First-principles data

r2SCAN+rVV10 predicts that β-SnSe [Cmcm] has a volumetric elastic modulus of 34 GPa. Experimentally, SnSe (Pnma) has a bulk modulus of 31 GPa (isothermal).

r²SCAN gives manganese cobalt boride (Mn2Co21B6) [No. 225] a volumetric elastic modulus of 203 GPa.

r2SCAN+U predicts that nickel metasilicate [No. 15] has a volumetric elastic modulus of 123 GPa.

r²SCAN predicts that strontium hafnium oxide (Sr3Hf2O7) [No. 68] has a volumetric elastic modulus of 140 GPa.

r²SCAN predicts that strontium copper arsenide (SrCu2As2) [No. 139] (remark: In frozen waves, with the same functional and other k-points, the mode nearest to the one at 26i cm⁻¹ lies at 42i, so that frequency is doubtful) has a volumetric elastic modulus of 71 GPa.

r²SCAN gives intermetallic Ti2Ni [No. 227] (remark: In frozen waves, with the same functional and other k-points, the mode nearest to the one at 128 cm⁻¹ lies at 140, so that frequency is doubtful) a volumetric elastic modulus of 147 GPa.

r²SCAN predicts that BaZr(PO4)2 [No. 164] has a volumetric elastic modulus of 65 GPa.

r²SCAN gives lanthanum gallium oxide [No. 140] a volumetric elastic modulus of 192 GPa. Measurements on LaGaO3 (Pnma) find a bulk modulus of 172 GPa (isothermal equation of state from diffraction to 2.2 GPa).

r2SCAN+rVV10 predicts that indium sesquiselenide [No. 164] has a volumetric elastic modulus of 30 GPa. Measurements on In2Se3 (beta' (monoclinic, layered), C2/m) find a bulk modulus of 41.7 GPa (powder, synchrotron XRD in diamond anvil cell).

r2SCAN+rVV10 gives Al(OH)2Br·2H2O [No. 15] a volumetric elastic modulus of 23 GPa.

r²SCAN predicts that Ni2In-type Cu2In has a volumetric elastic modulus of 115 GPa.

r²SCAN gives Sr6TaO8 [Fm-3m] a volumetric elastic modulus of 88 GPa.

r²SCAN gives intermetallic La5AgPb3 [No. 193] a volumetric elastic modulus of 49 GPa.

r²SCAN gives AgVO2(SeO3) [No. 57] a volumetric elastic modulus of 43 GPa.

r²SCAN predicts that Ba8ZrTi7O24 [I4mm] has a volumetric elastic modulus of 122 GPa.